First-principles data

K2Na2MgZn3P4 [Fmm2]
functional: HSE06
CBM effective mass: 0.17 m0

rhombohedral TlLi2AsCl6 [#148]
functional: PBEsol
bulk modulus B0: 19 GPa

beta-GaSe [P63/mmc], at 2 GPa
functional: r2SCAN+D3(BJ)
V/N: 23.2 Å³ per atom
observed: GaSe (P63/mmc) at ambient pressure: volume = 24.24 Å³/atom (diffraction)

D019 WIr3 [P63/mmc]
functional: optB88-vdW
E_f: -0.35 eV per atom

tetragonal Rh2AgSi [#123]
functional: MACE-MPA-0 (machine-learned potential)
bulk modulus B0: 149 GPa

tetragonal ZnCdBe2Te4 [#82]
functional: r2SCAN
remark: without LO-TO splitting
highest optical phonon frequency at Γ: 456 cm⁻¹

trigonal TaHf2C3 [#164]
functional: WC
electronic density of states near the Fermi level (within about 0.2 eV): 0.235 states/eV per atom

Al2LaCu [F-43m]
functional: HSE06
theoretical bandgap energy: 0.00 eV

orthorhombic MoNbB2 [#26]
functional: PBEsol
electronic density of states near the Fermi level (within about 0.2 eV): 0.417 states/eV per atom
Hill shear modulus: 189.0 GPa
E_Hill: 469.0 GPa
Hill-averaged Poisson ratio: 0.241
isotropic aggregate VP: 8.229 km/s
vt (polycrystal): 4.807 km/s

rhombohedral Pt2HfTe6 [#148]
functional: rVV10
theoretical bandgap energy: 0.00 eV

CaAg [Cmcm]
functional: AM05
electronic density of states near the Fermi level (within about 0.2 eV): 0.586 states/eV per atom
average vF: 5.594 10⁵ m/s

tetragonal AlCu2BSe4 [#82], +3% uniaxial strain along [001], other dimensions held
functional: HSE06
theoretical lowest direct bandgap: 2.475 eV
strain energy: 6.093 meV per atom
uniaxial normal stress (compression negative): 3.312 GPa

orthorhombic ZnCu2SiS2Se2 [#42], at 2 GPa
functional: HSE06
theoretical lowest direct bandgap: 2.070 eV

tetragonal LaPbS2F [#129]
functional: HSE06
V/N: 24.3 Å³ per atom

cubic Ru3TiC [#221], on the lattice of ZrRu3C
functional: optB86b-vdW
electronic density of states near the Fermi level (within about 0.2 eV): 0.310 states/eV per atom

cubic GaZnCoCu [#216]
functional: HSE03
electronic density of states near the Fermi level (within about 0.2 eV): 0.205 states/eV per atom
DOS spin polarization near EF: -12.48 %
largest single-site spin moment (m_max): 1.847 Bohr magnetons